SCAN predicts that hexagonal epsilon-NbN (at a pressure of 1.5 GPa) has a volume of 10.7 Å³/atom. Measurements on NbN (Fm-3m) at ambient pressure find a volume of 10.50 Å³/atom (diffraction). HSE06 predicts that SrO$_{2}$ (space group I4/mmm, No. 139) (+2% strain applied along the [100] axis) has a volume of 14.1 Å³/atom. Experiment gives unstrained SrO2 (I4/mmm) a volume of 13.76 Å³/atom (diffraction). PBEsol gives Rb$_{2}$Pt$_{3}$S$_{4}$ (space group Fmmm, No. 69) ((001) in-plane biaxial strain of -1%) a lowest optical phonon at the zone centre (negative if imaginary) of 52.51 cm⁻¹, a mean electronic relative permittivity of 6.434 and a long-wavelength refractive index (mean over directions) of 2.537. HSE06 gives Ca$_{2}$Cu$_{2}$AsSb (space group Ama2, No. 40) a calculated band gap of 0.38 eV. PBEsol predicts that Mn$_{2}$MoN (space group R3m, No. 160) ((11-20) in-plane biaxial strain of +1%) has a density of states within about 0.2 eV of the Fermi level of 1.044 states/eV per atom, a mean Fermi velocity of 2.555 10⁵ m/s, a spin polarisation near the Fermi level of -10.60 %, a largest spin moment on one atom of 1.109 μB, an energy relative to the unstrained cell of 2.881 meV/atom and a mean in-plane stress, positive in tension of 4.321 GPa. GFN1-xTB (tight binding) predicts that TaW$_{3}$SSe$_{7}$ (space group P3m1, No. 156) (-1% strain applied along the [11-20] axis) has a calculated band gap of 0.00 eV. r²SCAN predicts that La$_{4}$SnSiGe$_{4}$ (space group P4/m, No. 83) has a density of 6.465 g/cm³, a mean distance to the nearest neighbour of 2.855 Å, a lattice constant a of 7.516 Å, a lattice constant c of 4.514 Å and a mean distance from the Si site to its 4 nearest neighbours of 2.937 Å. HSE03 predicts that TiTa$_{2}$VS$_{8}$ (space group P2/m, No. 10) has a largest spin moment on one atom of 1.720 μB. r²SCAN gives Sc2Pd2Pb (space group P4/mbm) a volume of 19.5 Å³/atom. LDA predicts that Ag$_{3}$Cu$_{2}$NiSb$_{2}$ (space group R3m, No. 160) has a calculated band gap of 0.00 eV. r²SCAN gives Nb$_{6}$AlIn (space group Pm-3, No. 200) a density of 8.060 g/cm³, a mean distance to the nearest neighbour of 2.626 Å, a lattice constant a of 5.242 Å and a mean distance from the In site to its 12 nearest neighbours of 2.952 Å. PET-OMAD-S (machine-learned potential) predicts that RbHgBr3 (space group Pm-3m) has a shear modulus (Hill average) of 9.05 GPa, a Young's modulus (Hill average) of 24.45 GPa, an elastic constant C11 of 44.61 GPa, an elastic constant C12 of 18.73 GPa, an elastic constant C44 of 7.09 GPa and a Poisson's ratio (Hill average) of 0.351. r2SCAN0 gives GdCuF$_{6}$ (space group R-3m, No. 166) (in the unit cell of LaCuF$_{6}$) a magnetic moment of 1.12 μB/atom. LDA gives Bi$_{5}$SnS$_{5}$ (space group C2/m, No. 12) a formation energy of -0.22 eV/atom. r²SCAN gives HfZrTi$_{6}$Mn$_{4}$ (space group I4/mmm, No. 139) a lattice constant a of 4.260 Å, a lattice constant c of 20.30 Å, a density of 7.001 g/cm³, a mean distance to the nearest neighbour of 2.610 Å, a shortest distance from Mn to its first shell of neighbours of 2.508 Å and a longest distance from Mn to its first shell of neighbours of 2.618 Å. r2SCAN+rVV10 gives C$_{12}$H$_{14}$MnN$_{4}$O$_{14}$ (space group P-1, No. 2) (at a pressure of 0.5 GPa) a lowest optical phonon at the zone centre (negative if imaginary) of 55.72 cm⁻¹.